Computed values

* C$_{13}$H$_{14}$O$_4$ (P$\bar{1}$): r2SCAN+rVV10 electron effective mass m* 49.00 m_e
* ScTaNb4 (P-1): r2SCAN meta-GGA optical reflectivity R at 450 nm 52 %, optical reflectivity R at 550 nm 56 %, optical reflectivity R at 633 nm 66 %, optical reflectivity R at 650 nm 68 %
* FeMoF$_5$ (C2/c): r2SCAN+U shifted to the HSE06 gap optical absorption edge at 1 μm⁻¹ (direct transitions only) 4.14 eV, calculated excess of the optical onset over the energy gap 0.45 eV, optical absorption edge at 10 μm⁻¹ (direct transitions only) 5.20 eV, direct absorption coefficient at 589 nm 0.00 per μm, photovoltaic efficiency limit of a 0.5 μm film from direct optical transitions 0.0 %
* C6H2O2F4 (P21/c): r2SCAN+rVV10 electron effective mass m* 0.61 m_e
* YZrIr$_4$ (F$\bar{4}$3m): r2SCAN meta-GGA optical reflectivity R at 450 nm 70 %, optical reflectivity R at 550 nm 69 %, optical reflectivity R at 633 nm 66 %, optical reflectivity R at 650 nm 66 %
* Th3P4-type Th$_3$As$_4$: HSE06 hybrid DFT calculated electronic band gap 0.6 eV [measured: band gap = 0.43 eV (experimental value quoted from the Gmelin handbook)]
* Al2VF9 (P-3m1): r2SCAN+U shifted to the HSE06 gap long-wavelength refractive index 1.39, clamped-ion dielectric permittivity ε(∞) 1.95, refractive index at a wavelength of 589 nm 1.40, optical anisotropy Δn in the long-wavelength limit 0.005, birefringence at 589 nm 0.005, V-number 80
* Zr2CuAl3 (P6/mmm): r2SCAN meta-GGA formation energy -0.5 eV per atom